GaAlP2 (P-4m2); PBEsol on HSE06 bands + SOC; 300 K electron mobility averaged over x, y and z 231.2 cm2/V·s; in-plane (basal) electron mobility at 300 K 182.5 cm2/V·s; μ_e,∥c (300 K) 328.5 cm2/V·s; average in-plane electron mobility at 300 K (strain plane) 182.5 cm2/V·s; electron mobility perpendicular to the strained plane at 300 K 328.5 cm2/V·s; hole mobility at 300 K averaged over x, y and z 132.9 cm2/V·s
ScAlN2 (R3m); PBEsol on HSE06 bands + SOC; 300 K electron mobility averaged over x, y and z 33.62 cm2/V·s; in-plane (basal) electron mobility at 300 K 25.58 cm2/V·s; μ_e,∥c (300 K) 49.68 cm2/V·s
antifluorite sodium telluride; PBEsol on HSE06 bands + SOC; 300 K electron mobility averaged over x, y and z 131.7 cm2/V·s; μ_n (∥ stress, 300 K) 131.7 cm2/V·s; mean electron mobility transverse to the applied stress at 300 K 131.7 cm2/V·s
rock-salt BaTe (Fm-3m), -2% biaxial strain in the (110) plane; PBEsol on HSE06 bands + SOC; 300 K electron mobility averaged over x, y and z 61.78 cm2/V·s; average in-plane electron mobility at 300 K (strain plane) 62.50 cm2/V·s; electron mobility perpendicular to the strained plane at 300 K 60.35 cm2/V·s; hole mobility at 300 K averaged over x, y and z 48.13 cm2/V·s; mean mobility of holes parallel to the strained plane at 300 K 53.50 cm2/V·s; component of the hole mobility tensor normal to the strained plane at 300 K 37.41 cm2/V·s
cubic BAs (F-43m), +2% biaxial strain in the (001) plane; PBEsol on HSE06 bands + SOC; 300 K electron mobility averaged over x, y and z 1969 cm2/V·s; average in-plane electron mobility at 300 K (strain plane) 2735 cm2/V·s; electron mobility perpendicular to the strained plane at 300 K 437.3 cm2/V·s; hole mobility at 300 K averaged over x, y and z 8208 cm2/V·s; mean mobility of holes parallel to the strained plane at 300 K 8517 cm2/V·s; component of the hole mobility tensor normal to the strained plane at 300 K 7591 cm2/V·s
B2AsSb (R3m), +1.5% uniaxial strain along [0001]; PBEsol on HSE06 bands + SOC; 300 K electron mobility averaged over x, y and z 629.4 cm2/V·s; μ_n (∥ stress, 300 K) 713.3 cm2/V·s; mean electron mobility transverse to the applied stress at 300 K 587.4 cm2/V·s; hole mobility at 300 K averaged over x, y and z 3278 cm2/V·s; μ_p (∥ stress, 300 K) 1208 cm2/V·s; mean hole mobility transverse to the applied stress at 300 K 4312 cm2/V·s
BaAlSiH (P3m1); PBEsol on HSE06 bands + SOC; 300 K electron mobility averaged over x, y and z 124.0 cm2/V·s; in-plane (basal) electron mobility at 300 K 163.1 cm2/V·s; μ_e,∥c (300 K) 45.63 cm2/V·s; μ_n (∥ stress, 300 K) 45.63 cm2/V·s; mean electron mobility transverse to the applied stress at 300 K 163.1 cm2/V·s; hole mobility at 300 K averaged over x, y and z 104.6 cm2/V·s
rutile SnO2 (P42/mnm), -1% biaxial strain in the (001) plane; PBEsol on HSE06 bands + SOC; 300 K electron mobility averaged over x, y and z 325.7 cm2/V·s; average in-plane electron mobility at 300 K (strain plane) 278.2 cm2/V·s; electron mobility perpendicular to the strained plane at 300 K 420.9 cm2/V·s [lab value: unstrained SnO2 (rutile, P42/mnm): electron mobility = 250 cm²/(V s)]
zincblende indium phosphide, +1% biaxial strain in the (110) plane; PBEsol on HSE06 bands + SOC; 300 K electron mobility averaged over x, y and z 3919 cm2/V·s; average in-plane electron mobility at 300 K (strain plane) 3951 cm2/V·s; electron mobility perpendicular to the strained plane at 300 K 3855 cm2/V·s; hole mobility at 300 K averaged over x, y and z 266.8 cm2/V·s; mean mobility of holes parallel to the strained plane at 300 K 128.4 cm2/V·s; component of the hole mobility tensor normal to the strained plane at 300 K 543.5 cm2/V·s [lab value: unstrained InP (cubic, F-43m): electron mobility = 4600 cm²/(V s) (300 K); unstrained InP (zincblende, F-43m): hole mobility = 0.015 m²/(V s) (298 K)]
Zn2STe (P3m1), +2% biaxial strain in the (0001) plane; PBEsol on HSE06 bands + SOC; 300 K electron mobility averaged over x, y and z 397.1 cm2/V·s; average in-plane electron mobility at 300 K (strain plane) 376.3 cm2/V·s; electron mobility perpendicular to the strained plane at 300 K 438.8 cm2/V·s; hole mobility at 300 K averaged over x, y and z 130.8 cm2/V·s; mean mobility of holes parallel to the strained plane at 300 K 181.5 cm2/V·s; component of the hole mobility tensor normal to the strained plane at 300 K 29.34 cm2/V·s
diamond-cubic Ge (Fd-3m), at 0.5 GPa; PBEsol on HSE06 bands + SOC; 300 K electron mobility averaged over x, y and z 3223 cm2/V·s; hole mobility at 300 K averaged over x, y and z 1863 cm2/V·s [lab value: Ge (Fd-3m) at ambient pressure: electron mobility = 3900 cm²/(V s) (295 K), hole mobility = 0.182 m²/(V s), or 1820 cm²/(V s) (300 K)]
wurtzite zinc sulfide (P6_3mc), -1% uniaxial strain along [0001]; PBEsol on HSE06 bands + SOC; 300 K electron mobility averaged over x, y and z 457.9 cm2/V·s; μ_n (∥ stress, 300 K) 456.4 cm2/V·s; mean electron mobility transverse to the applied stress at 300 K 458.7 cm2/V·s; hole mobility at 300 K averaged over x, y and z 40.51 cm2/V·s; μ_p (∥ stress, 300 K) 35.55 cm2/V·s; mean hole mobility transverse to the applied stress at 300 K 42.99 cm2/V·s [lab value: unstrained ZnS (phase not stated): electron mobility = 180 cm²/(V s) (298 K); unstrained ZnS (β, zincblende, F-43m): hole mobility = 10 cm²/(V s)]